Ba2Fe2OS2F2 (I4/mmm): calculated and measured properties

### Volume
| source | value | notes |
|---|---|---|
| HSE06 | 18.24 Å³/atom | calculated |
| PET-OMat-S (machine-learned potential) | 19.01 Å³/atom | calculated |
| PBEsol | 17.32 Å³/atom | calculated |
| r2SCANh | 18.02 Å³/atom | calculated |
| vdW-DF-C09 | 17.36 Å³/atom | calculated |
| r²SCAN | 18 Å³/atom | calculated |
| expt. | 18.03 Å³/atom | diffraction |

### Lattice constant c
| source | value | notes |
|---|---|---|
| r²SCAN | 19.23 Å | calculated |
| PBEsol | 19.1 Å | calculated |
| expt. | 19.088 Å | diffraction |

### Lattice constant a
| source | value | notes |
|---|---|---|
| r²SCAN | 4.104 Å | calculated |
| PBEsol | 4.045 Å | calculated |
| expt. | 4.124 Å | - |
| expt. | 4.124 Å | diffraction |